LDA run on Li2AgSn (space group Fm-3m) finished: mean atomic volume = 15.5 A^3/atom [experiment: volume 17.68 Å³/atom (diffraction)]
r2SCAN+D3(BJ) run on K3RbBeP2 (space group R3m, no. 160) finished: mean atomic volume = 32.3 A^3/atom
HISS+SOC run on Ga3AlAsSb2P (space group Pm) finished: mean atomic volume = 24.6 A^3/atom
rSCAN run on ordered Cs0.5Rb0.5Li2As0.5P0.5 (space group Pmm2, no. 25) finished: mean atomic volume = 25.3 A^3/atom